Au₆Ag₉KRb₂ (Cmmm) | r²SCAN | plasma energy in r2SCAN: 4.63 eV | resistivity at 300 K of a square wire 8 nm wide in r2SCAN: 27.5 μΩ cm | phonon-limited resistivity at 77 K by Ziman's formula in r2SCAN: 3.35 μΩ cm | Drude lifetime of the electrons at 300 K in r2SCAN: 15.4 fs | rise of the phonon-limited resistivity with temperature at 300 K in r2SCAN: 0.340 % per K | ratio of the highest to the lowest resistivity by direction: 1.98
Sc₄Ge₂O₄Te (I4/mmm) | r²SCAN | density: 4.91 g/cm³ | energy above competing phases: 70 meV/atom | cohesive energy: 6.00 eV/atom | states at Fermi level: 0.10 per eV per atom
Sc2NF2 (P-3m1) | r²SCAN | volume: 12.3 Å³ per atom
Ti₇ScNaO₁₆ (Pmm2) | B3LYP | static dielectric constant: 28.1
SnTi₃O (Cmcm) | r²SCAN | density: 6.24 g/cm³ | energy above competing phases: 59 meV/atom | cohesive energy: 5.34 eV/atom | states at Fermi level: 0.69 per eV per atom
NbAl₃Li₄O₈ (P6₃/mmc) | TASK | computed excess of the least direct gap over the band gap in TASK: 0.00 eV
Be₁₃Cu₂Te₁₄ (P3m1) | r²SCAN+rVV10 | magnetic moment: 0.00 μB per atom
MgLi₇Te₂ (R3m) | r²SCAN+rVV10 | shear modulus: 10 GPa | Young's modulus: 26 GPa
beta-silver(I) molybdate, temperature: 900, bands: hse06, carriers: electrons, doping: 19 | AMSET without the carriers' screening of phonons (r²SCAN's bands fitted to HSE06's, with spin-orbit coupling) | mobility of electrons at 900 K by AMSET: 1 cm²/(V s) | mobility of electrons at 900 K by AMSET along the second-best axis: 1 cm²/(V s) | share of polar phonons in the pure crystal's scattering of electrons at 900 K: 93 % | rate at which polar phonons scatter electrons in the pure crystal at 900 K: 899.4 per ps | mobility with 10¹⁹ electrons per cm³ at 900 K by AMSET: 1 cm²/(V s) | conductivity with 10¹⁹ electrons per cm³ at 900 K by AMSET: 1 S/cm
MgLi₂SiTe₄ (I4̄), (103) facet | r²SCAN | surface energy: 0.41 J/m²
Mg36Bi12N11 (P4/mmm) | r²SCAN | shear modulus: 50 GPa | Young's modulus: 122 GPa
MgTe2 (Pnnm), (101) surface | r²SCAN+rVV10 | ionization energy: 5.36 eV
BeCr₃SiB₄ (Imm2) | r²SCAN | formation energy: -0.34 eV per atom
K2Ba3Ta2W2O15 (P-3m1) | r²SCAN | magnetic moment: 0.00 μB per atom
InTi₂N (P4/nmm) | r²SCAN | spin polarisation of the current, negative for the minority spin: 0.00 % | lowest plasma frequency of any direction: 2.18 eV | highest plasma frequency of any direction: 2.29 eV | resistivity times mean free path: 31.1 10⁻¹⁶ Ω m² | resistivity times mean free path, along the best axis: 30.7 10⁻¹⁶ Ω m² | resistivity times mean free path, along the worst axis: 32.0 10⁻¹⁶ Ω m²
delafossite AgScO2 (R-3m), carriers: electrons | full matrix elements in PBEsol, on HSE06's bands | electron mobility from full matrix elements: 94 cm²/(V s)
MoNF (P6₃mc) | r²SCAN+D4 | magnetic moment: 0.00 μB per atom
ErLuO2(O2) (Cm), temperature: 300 | r²SCAN | lattice thermal conductivity along c at 300 K by the Boltzmann equation in r2SCAN: 17.05 W/(m K) | rise in the lattice thermal conductivity in r2SCAN at 300 K with one isotope of each element: 0.5 %
GaGd₃O₆ (Cmc2₁) | r²SCAN (remark: the magnetic order is undecided) | largest atomic moment: 6.86 μB | magnetisation: 0.00 T | lead of parallel spins over the best other order: -3 meV per magnetic atom
stishovite (SiO2) (P42/mnm) | r²SCAN | volume: 7.8 Å³ per atom; vs measured: volume = 7.75 Å³/atom (diffraction)
AlTaNi₂ (Fm3̄m) | r²SCAN+rVV10 | magnetic moment: 0.00 μB per atom
pyrochlore lead pyrotantalate (Fd3̄m) | r²SCANh (remark: without LO-TO splitting) | highest zone-center phonon: 860 cm⁻¹
GeSi₃C₄ (P4̄m2), carriers: electrons | a thermal average over PBEsol's bands (fitted to HSE06's, with spin-orbit coupling) | electrons' conductivity mass on HSE06's bands: 0.313 mₑ
thorium(IV) sulfide (P6₃/mmc), (0001) facet | r²SCAN+D4 | ionization energy: 6.99 eV